Calculated properties

We ran DFT-r2SCAN on PdSe in P42/mbc and found that its volume is 20.1 A^3/atom. When it is measured, the volume is 19.50 Å³/atom (153 K, diffraction).

When c-Zr3N4 in I-43d (on the r2SCAN structure) is calculated with QSGW, the calculated bandgap is 1.96 eV. As measured, it has a band gap of 1.6 eV (cubic (c-Zr3N4)).

We ran vdW-DF-cx on perovskite KCuF3 in I4/mcm and found that its unit-cell parameter a is 5.688 Å and its c lattice constant is 8.039 Å. Experimentally, it has a = 5.857, c = 7.849 Å.

We ran SCAN on chalcopyrite CuGaSe2 in I-42d and found that its G_iso is 32.3 GPa, its E_iso is 83.8 GPa, its aggregate Poisson's ratio is 0.298, its second-order elastic constant C11 is 95.6 GPa, its second-order elastic constant C12 is 55.5 GPa and its second-order elastic constant C13 is 56.0 GPa.

When neodymium hexaboride (NdB6) in Pm-3m is calculated with BEEF-vdW, the second-order elastic constant C33 is 461 GPa, the second-order elastic constant C44 is 65.5 GPa and the second-order elastic constant C66 is 65.5 GPa. As measured, it has a C44 of 59 GPa (single crystal, 200 K, ultrasonic).

When chromous orthosilicate (Cr2SiO4) in Fddd is calculated with DFT (LDA) (remark: it relaxed far from the starting structure), the unit-cell parameter a is 5.751 Å, the lattice constant b is 9.453 Å and the c lattice constant is 10.485 Å. In experiments on Cr2SiO4 (Fddd), a = 5.701, b = 9.585, c = 11.165 Å (diffraction, on the paper's own axes).

When CsDyCdSe3 in Cmcm (r2SCAN+rVV10 optimized structure) is calculated with an optimally tuned hybrid (remark: 4f levels left out), the calculated bandgap is 3.84 eV. In the lab, CsDyCdSe3 (Cmcm) shows a band gap of 2.57 eV (single crystal, (010) face).

When A15 trichromium silicide is calculated with DFT-HSE06, the volume is 14.6 A^3/atom. When it is measured, the volume is 11.81 Å³/atom (diffraction).